Calculated properties

AlAg [Pmma], 3 + 3 superlattice by DFT (PBEsol) -> cell volume per atom 16 Å³ per atom; vs measured: AlAg (R-3m): volume = 17.18 Å³/atom (diffraction)
ordered PbSnSTe0.5Se0.5 [No. 25], superlattice with 2/2 periodicity by MACE-MPA-0 (machine-learned potential) -> cell volume per atom 30 Å³ per atom
MnFeCo2Pt2Ni2 [P4/mmm], 2 + 2 superlattice by PET-OMat-S (machine-learned potential) -> cell volume per atom 12 Å³ per atom
ordered Sn0.5Ge0.5Te0.5Se0.5 [No. 8], superlattice with 2/2 periodicity by DFT (PBE) -> cell volume per atom 28 Å³ per atom
NiPtFe2 [P4/mmm], 4 + 4 superlattice by DFT (PBE) -> cell volume per atom 13 Å³ per atom
Pb2CGe [No. 160] by DFT (PBEsol) -> cell volume per atom 25 Å³ per atom
WTeO6 [No. 148], superlattice with 1/1 periodicity by SevenNet-0 (machine-learned potential) -> cell volume per atom 13 Å³ per atom
ordered Mo0.5W0.5SSe0.75Te0.25 [No. 6], superlattice with 2/2 periodicity by rev-vdW-DF2 -> cell volume per atom 20 Å³ per atom